Measurements on SrAuSi3 (I4mm) find a = 4.409, c = 9.947 Å.
Task: estimate the GGA-PBE result for tetragonal SrAuSi3 (I4mm, no. 107).
Answer: lattice constant a 4.431 Å, lattice constant c 10.04 Å, density 6.215 g/cm³ and mean distance to the nearest neighbour 2.688 Å

Task: estimate the GGA-PBE result for rhombohedral Mg3Zn2O5 (R-3m, no. 166) (under an applied pressure of 2 GPa).
Answer: lattice constant a 3.018 Å, lattice constant c 36.94 Å, density 4.849 g/cm³, mean distance to the nearest neighbour 2.126 Å, shortest distance from Mg to its first shell of neighbours 2.110 Å and longest distance from Mg to its first shell of neighbours 2.128 Å

Q: What does GGA-PBE give for VMoCrNi9 (R3m)?
A: The lattice constant a is 5.041 Å and the lattice constant c is 18.69 Å.

Q: What does GGA-PBEsol give for Mn3Ni3AsP2 (P-6) (-2.4% biaxial strain in the (0001) plane)?
A: The lattice constant a is 5.743 Å, the lattice constant c is 3.516 Å, the density is 7.900 g/cm³, the mean distance to the nearest neighbour is 2.227 Å, the shortest distance from As to its first shell of neighbours is 2.227 Å and the longest distance from As to its first shell of neighbours is 2.227 Å.

Q: What does GGA-PBEsol give for a two-dimensional structure of TiPBr (uniaxial ΔL/L_0 = -1.5% along the in-plane direction orthogonal to a shortest lattice vector)?
A: The lattice constant a is 3.506 Å, the lattice constant b is 4.742 Å, the mean distance to the nearest neighbour is 2.444 Å, the height between the outermost atoms is 5.485 Å, the shortest distance from P to its first shell of neighbours is 2.371 Å and the longest distance from P to its first shell of neighbours is 2.445 Å.

Measurements on unstrained ZnS (wurtzite 2H, P63mc) find a = 3.81, c = 6.24 Å and a density of 4.09 g/cm³ (X-ray density).
Task: estimate the GGA-PBE result for 2H-ZnS (uniaxial strain ε = -1.5% along [1-100]).
Answer: lattice constant a 3.809 Å, lattice constant c 6.323 Å, density 4.031 g/cm³, mean distance to the nearest neighbour 2.347 Å, shortest distance from Zn to its first shell of neighbours 2.347 Å and longest distance from Zn to its first shell of neighbours 2.360 Å

In experiments on HfS2 (P-3m1), a = 3.625, c = 5.846 Å (CdI2 type) and the density is 6.03 g/cm³ (hexagonal, theoretical density).
Q: What does PBE+D3(BJ) give for 1T-HfS2 (P-3m1)?
A: The lattice constant a is 3.598 Å, the lattice constant c is 5.758 Å, the density is 6.240 g/cm³ and the mean distance to the nearest neighbour is 2.536 Å.

Task: estimate the GGA-PBEsol result for LaRu2Cd2B (P4/mmm) (+3% biaxial strain in the (001) plane).
Answer: lattice constant a 4.382 Å, lattice constant c 5.782 Å, density 8.625 g/cm³, mean distance to the nearest neighbour 2.467 Å, shortest distance from B to its first shell of neighbours 2.191 Å and longest distance from B to its first shell of neighbours 2.191 Å

Task: estimate the GGA-PBE result for ZrTa4C5 (C2/m) (-2.4% biaxial strain in the (001) plane).
Answer: lattice constant a 10.35 Å, lattice constant b 3.118 Å, lattice constant c 7.901 Å, density 13.05 g/cm³, mean distance to the nearest neighbour 2.207 Å and shortest distance from Zr to its first shell of neighbours 2.263 Å

Q: What does PBE+D3(BJ) give for In3GaTe4 (P3m1) (+1% biaxial strain in the (0001) plane)?
A: The lattice constant a is 4.293 Å, the lattice constant c is 17.26 Å, the density is 5.575 g/cm³, the mean distance to the nearest neighbour is 2.767 Å, the shortest distance from Ga to its first shell of neighbours is 2.626 Å and the longest distance from Ga to its first shell of neighbours is 2.749 Å.

Task: estimate the GGA-PBEsol result for tetragonal NaAuRe2O8 (I-4, no. 82) (under an applied pressure of 6 GPa).
Answer: lattice constant a 5.171 Å, lattice constant c 11.03 Å, density 8.112 g/cm³, mean distance to the nearest neighbour 1.849 Å, shortest distance from Na to its first shell of neighbours 2.369 Å and longest distance from Na to its first shell of neighbours 2.465 Å

Q: What does r2SCAN meta-GGA give for trigonal ZrSi3O8 (P3, no. 143) (uniaxial strain ε = +1.6% along [0001])?
A: The lattice constant a is 5.260 Å, the lattice constant c is 9.287 Å, the density is 2.265 g/cm³, the mean distance to the nearest neighbour is 1.643 Å, the shortest distance from O to its first shell of neighbours is 1.609 Å and the longest distance from O to its first shell of neighbours is 1.623 Å.

Task: estimate the GGA-PBEsol result for SiGe3O8 (Immm) (+1.5% biaxial strain in the (001) plane).
Answer: lattice constant a 5.759 Å, lattice constant b 6.260 Å, lattice constant c 6.160 Å, density 5.593 g/cm³, mean distance to the nearest neighbour 1.852 Å and shortest distance from O to its first shell of neighbours 1.797 Å

Task: estimate the r2SCAN meta-GGA result for Sn2SiGe3 (P3m1) (+1.5% biaxial strain in the (0001) plane).
Answer: lattice constant a 4.248 Å, lattice constant c 20.66 Å, density 4.972 g/cm³, mean distance to the nearest neighbour 2.558 Å, shortest distance from Sn to its first shell of neighbours 2.604 Å and longest distance from Sn to its first shell of neighbours 2.677 Å

Task: estimate the GGA-PBEsol result for monoclinic LaYNb2O8 (C2, no. 5).
Answer: lattice constant a 7.112 Å, lattice constant b 11.15 Å, lattice constant c 5.107 Å, density 5.854 g/cm³, mean distance to the nearest neighbour 1.963 Å and β of the conventional cell 130.6 °

Task: estimate the DFT-LDA result for tetragonal Li2LuCl5 (I4/m, no. 87).
Answer: lattice constant a 8.066 Å, lattice constant c 5.231 Å, density 3.572 g/cm³, mean distance to the nearest neighbour 2.349 Å, shortest distance from Cl to its first shell of neighbours 2.273 Å and longest distance from Cl to its first shell of neighbours 2.615 Å